DFT results

At the DFT (PBEsol) level, monoclinic GeN8Si5 (Pm) ((010)-plane biaxial strain: +0.5%) shows a cell volume per atom of 10.9 Å^3/atom.

According to DFT (LDA), hexagonal IrPd3 (P-6m2) (pressure: 2 GPa) has a cell volume per atom of 14.0 Å^3/atom.

At the DFT (LDA) level, C54 titanium disilicide ((001)-plane biaxial strain: +2%) shows a cell volume per atom of 14.0 Å^3/atom. In experiments on unstrained TiSi2 (Fddd), the volume is 14.14 Å³/atom (diffraction).

At the revPBE level, tetragonal AgCa2Co (P4/mmm) ((001)-plane biaxial strain: +1%) shows a cell volume per atom of 23.8 Å^3/atom.

According to PET-MAD-S 1.6 (machine-learned potential), monoclinic AgO4PRb2 (P2_1/m) (pressure: 9 GPa) has a cell volume per atom of 14.5 Å^3/atom.

According to MACE-MPA-0 (machine-learned potential), orthorhombic Co2PdRuSi8 (Pmm2) has a cell volume per atom of 14.2 Å^3/atom.

According to DFT (PBE), wurtzite cadmium telluride has a cell volume per atom of 36.8 Å^3/atom. As measured, CdTe (F-43m) has a volume of 34.01 Å³/atom (diffraction).

According to DFT (PBEsol), cubic Ba2O6SnTi (Fm-3m) ((001)-plane biaxial strain: -1.2%) has a cell volume per atom of 13.0 Å^3/atom.

According to MACE-MPA-0 (machine-learned potential), monoclinic HfN2Ti (C2/m) ((001)-plane biaxial strain: +2.4%) has a cell volume per atom of 11.1 Å^3/atom.

At the CHGNet 0.3.0 (machine-learned potential) level, hexagonal close-packed thulium ((0001)-plane biaxial strain: -1.5%) shows a cell volume per atom of 29.8 Å^3/atom. In experiments on unstrained Tm (P63/mmc), the volume is 30.27 Å³/atom (diffraction).

At the MACE-MPA-0 (machine-learned potential) level, orthorhombic PZT 50/50 (Pb2ZrTiO6) (Imm2) shows a cell volume per atom of 14.1 Å^3/atom.

According to DFT (PBEsol), tetragonal AlCo2Ta (P4/mmm) (FM spin arrangement) has a cell volume per atom of 12.8 Å^3/atom.